Calculated properties

At the DFT-PBEsol level, HO₂Y (space group Pnma) (remark: without LO-TO splitting) shows a highest-frequency Γ mode without LO–TO splitting of 2815 cm^-1.
According to LAK, Ge₄Ni₂PdRu (space group Pm) ((001) in-plane biaxial strain of +1.5%) has a calculated band gap of 0.0 eV.
At the PBE+U level, B₂FNiO₄ (space group P3₂) shows a cell volume per atom of 10 A^3/atom.
According to PET-OMAD-S (machine-learned potential), orthorhombic CsPbBr3 (space group Pnma) has a cell volume per atom of 37 A^3/atom. Experimentally, it has a volume of 39.83 Å³/atom (diffraction).
At the MACE-MPA-0 (machine-learned potential) level, Cd₄MgO₅ (space group I4̄) (remark: without LO-TO splitting) shows a highest-frequency Γ mode without LO–TO splitting of 476 cm^-1.
At the DFT-r2SCAN level, L12 Fe₃Pt ((001) in-plane biaxial strain of -1%) (remark: without LO-TO splitting) shows a highest-frequency Γ mode without LO–TO splitting of 277 cm^-1.
According to HSE03, Al₂As₂GaInSb₂ (space group Pm) (remark: doubtful: the step to a band edge, which was taken from another method's bands, may not hold here) has a calculated band gap of 0.0 eV.
At the DFT-PBEsol level, Bi₂Zn₃ (space group Pn3̄m) shows an E_form of 0.3 eV per atom.
At the HSE06@PBE level, Hg2B2O5 (space group P-1) (on the lattice of Cd2B2O5) shows a calculated minimum direct energy gap of 3.629 eV.
According to DFT-PBE, theta-tantalum nitride (space group P6̄m2) (+1% biaxial strain parallel to (0001), zero out-of-plane strain) has a min. optical phonon freq. at Γ (imag. as negative) of 494.2 cm^-1.
According to PBE+D3(BJ), BrCu₂Sb (space group P3m1) (at a pressure of 1 GPa) has a volumetric change of -2.672 %.
According to DFT-PBE, YCr6Ge6 (space group P6/mmm) has a cell volume per atom of 14 A^3/atom.
At the r2SCAN+D3(BJ) level, Ba₂C (space group R3̄m) (fixed Ba₂N cell) (remark: doubtful) shows a DOS within ~0.2 eV of E_F of 0.919 states/eV per atom.
According to DFT-PBEsol, Ge₄HfO₁₆Si₂Zr (space group C2/m) has a shortest center-to-vertex distance in the Ge coordination polyhedron of 1.889 Å and a d_max from Ge to its first coordination shell of 1.924 Å.
At the DFT-PBE level, Al₄CdO₈Zn (space group F4̄3m) (uniaxial ε_[110] = +4.5%, ε_⊥ = 0) (remark: doubtful) shows a directional harmonic mean hole mass ⟨1/m_h*⟩⁻¹ of 0.824 mₑ.
According to DFT-r2SCAN, a two-dimensional (2D) nanosheet of GST124 (biaxial in-plane strain ε = +2%) (remark: doubtful) has an ionization potential (IP) of 4.8 eV.